First-principles data

Formula, Space group, System, Method, Result, measured
trigonal Cu2AlGaO4, "P-3m1, trigonal", -, rev-vdW-DF2, calculated smallest direct gap 1.962 eV, -
CsCl-type VRu, -, -, DFT-r2SCAN, bulk modulus 274 GPa, -
α-NiS, P63/mmc, +1.2% biaxial strain in the (0001) plane, DFT-r2SCAN, volume 13.3 Å³/atom, unstrained NiS (P63/mmc): volume = 13.60 Å³/atom (diffraction)
tetragonal TaTiCN, "P4/mmm, tetragonal", -, PET-MAD-S 1.6 (machine-learned potential), formation energy -1.23 eV/atom, -